At the HSE06 level, a neutral Co interstitial in NbCoGe (F-43m) (48-atom cell) (remark: doubtful: the moment doesn't fit the electron count, so bands are partly filled on this k-mesh) shows a calculated largest spacing between adjacent energy levels near the Fermi level of 1.186 eV, a calculated energy gap between occupied and unoccupied states of 0.000 eV, a total spin magnetic moment of the cell of 2.25 μ_B and a highest spin moment of any atom of 1.720 μ_B.
At the HSE06+D3(BJ) level, a Se$_\text{Te}$ center (site 5 of 7) in Bi$_{2}$S$_{2}$Sb$_{4}$Te$_{7}$ (P3m1, trigonal) (1/21 substitution) shows a calculated largest spacing between adjacent energy levels near the Fermi level of 0.270 eV and a calculated energy gap between occupied and unoccupied states of 0.270 eV.
According to PBEsol+D3, a Zn$_\text{Cu}$ center in chalcopyrite BCuS$_{2}$ (25% Zn doping) has a calculated largest spacing between adjacent energy levels near the Fermi level of 1.600 eV and a calculated energy gap between occupied and unoccupied states of 0.000 eV. Experiment gives undoped BCuS2 (I-42d) a band gap of 3.61 eV (powder, UV-Vis diffuse reflectance).
According to HSE06, Cd$_{4}$Se$_{3}$Te (Pc, monoclinic) has a calculated largest spacing between adjacent energy levels near the Fermi level of 1.424 eV and a calculated energy gap between occupied and unoccupied states of 1.424 eV.
At the HSE06 level, a V$_\text{S}^{0}$ center (site 2 of 2) in SSeTeZn$_{3}$ (Pm, monoclinic) (simulation box of 24 atoms) shows a calculated largest spacing between adjacent energy levels near the Fermi level of 1.408 eV and a calculated energy gap between occupied and unoccupied states of 1.408 eV.
At the GGA-PBEsol level, InSe$_{3}$Y (R3c, rhombohedral) shows a calculated largest spacing between adjacent energy levels near the Fermi level of 1.178 eV and a calculated energy gap between occupied and unoccupied states of 1.178 eV.
According to DD-RSH-CAM, Br$_{4}$CsGa (Pnma, orthorhombic) has a calculated largest spacing between adjacent energy levels near the Fermi level of 6.666 eV and a calculated energy gap between occupied and unoccupied states of 6.666 eV.
According to LDA, a Ge$_\text{Te}^{0}$ center (site 2 of 3) in Ge$_{4}$SeTe$_{3}$ (Cm, monoclinic) (simulation box of 32 atoms) has a calculated largest spacing between adjacent energy levels near the Fermi level of 0.263 eV and a calculated energy gap between occupied and unoccupied states of 0.000 eV.
At the HSE06 level, Be$_{2}$CdSe$_{3}$ (Fdd2, orthorhombic) shows a calculated largest spacing between adjacent energy levels near the Fermi level of 3.374 eV and a calculated energy gap between occupied and unoccupied states of 3.374 eV.
According to LDA, a Ga$_\text{Al}$ center in AlH$_{6}$IO$_{4}$ (C2/c, monoclinic) (1/4 substitution) has a calculated largest spacing between adjacent energy levels near the Fermi level of 3.961 eV and a calculated energy gap between occupied and unoccupied states of 3.961 eV.
According to BEEF-vdW, a La$_\text{Sr}$ center in NNbO$_{2}$Sr (P4mm, tetragonal) (1/8 substitution) has a calculated largest spacing between adjacent energy levels near the Fermi level of 2.071 eV and a calculated energy gap between occupied and unoccupied states of 0.000 eV. As measured, undoped NNbO2Sr (phase not stated) has a band gap of 1.8 eV.
According to optB86b-vdW, a neutral S vacancy in Be2Zn4SSe5 (P3m1) (48-atom cell) has a calculated largest spacing between adjacent energy levels near the Fermi level of 1.499 eV and a calculated energy gap between occupied and unoccupied states of 1.499 eV.
According to GGA-PBEsol, a Pb$_\text{In}$ center in cubic elpasolite Cl$_{6}$Cs$_{2}$InK (1/4 substitution) (remark: doubtful: the moment doesn't fit the electron count, so bands are partly filled on this k-mesh) has a calculated largest spacing between adjacent energy levels near the Fermi level of 2.144 eV and a calculated energy gap between occupied and unoccupied states of 0.000 eV.
At the HSE06 level, zinc blende AlSb shows a calculated largest spacing between adjacent energy levels near the Fermi level of 1.843 eV and a calculated energy gap between occupied and unoccupied states of 1.843 eV. As measured, it has a band gap of 1.58 eV (indirect).
At the r²SCAN+rVV10 level, rhombohedral Bi$_{2}$Te$_{3}$ (R-3m, rhombohedral) shows a calculated largest spacing between adjacent energy levels near the Fermi level of 0.723 eV and a calculated energy gap between occupied and unoccupied states of 0.723 eV. When it is measured, the band gap is 0.15 eV (rhombohedral tetradymite, spectroscopy).
According to HSE06+SOC, a Mo$_\text{Cu}$ center in delafossite CuO$_{2}$Y (R-3m, rhombohedral) (1/13 substitution) has a calculated largest spacing between adjacent energy levels near the Fermi level of 2.047 eV, a calculated energy gap between occupied and unoccupied states of 2.047 eV, a total spin magnetic moment of the cell of 4.983 μ_B, a highest spin moment of any atom of 3.505 μ_B and a largest single-atom μ$_{orb}$ (magnitude) of 0.012 μ_B. In experiments on undoped CuO2Y (phase not stated), the optical gap is 3.5 eV.
According to HSEsol, a Sb$_\text{Te}$ center (site 2 of 2) in BiBr$_{4}$Te$_{2}$ (P-1, triclinic) (1/8 substitution) (remark: doubtful) has a calculated largest spacing between adjacent energy levels near the Fermi level of 0.816 eV.
According to HSE06, In substituting for Sn in ZnSnAsSb (Cc) (1 in 8) has a calculated largest spacing between adjacent energy levels near the Fermi level of 0.403 eV and a calculated energy gap between occupied and unoccupied states of 0.000 eV.
At the LAK level, a neutral F interstitial in Ge3Si3N8 (P-6) (28-atom cell) (remark: doubtful: the result may owe much to the strain of another method's geometry) shows a calculated largest spacing between adjacent energy levels near the Fermi level of 3.627 eV and a calculated energy gap between occupied and unoccupied states of 0.000 eV.
At the HSE06 level, AgCdKSe$_{2}$ (P-1, triclinic) shows a calculated largest spacing between adjacent energy levels near the Fermi level of 2.495 eV and a calculated energy gap between occupied and unoccupied states of 2.495 eV.
At the r²SCAN level, a W$_\text{Ge}$ center (site 2 of 2) in 4H-Ge (1/32 substitution) shows a calculated largest spacing between adjacent energy levels near the Fermi level of 0.203 eV and a calculated energy gap between occupied and unoccupied states of 0.203 eV.
According to HSE06, KP2BiS6 (P21) has a calculated largest spacing between adjacent energy levels near the Fermi level of 3.163 eV and a calculated energy gap between occupied and unoccupied states of 3.163 eV. As measured, it has a band gap of 2.3 eV (powder, 295 K, UV-vis diffuse reflectance).
At the HSE03 level, a V$_\text{Te}^{0}$ center (site 2 of 6) in a sheet of Ga$_{2}$InTe$_{3}$ (simulation box of 36 atoms) shows a calculated largest spacing between adjacent energy levels near the Fermi level of 1.706 eV and a calculated energy gap between occupied and unoccupied states of 1.706 eV.
According to r²SCAN+rVV10, a Pb$_\text{Li}$ center in LiMnO$_{2}$ (Fddd, orthorhombic) (1/8 substitution) has a calculated largest spacing between adjacent energy levels near the Fermi level of 0.490 eV and a calculated energy gap between occupied and unoccupied states of 0.490 eV.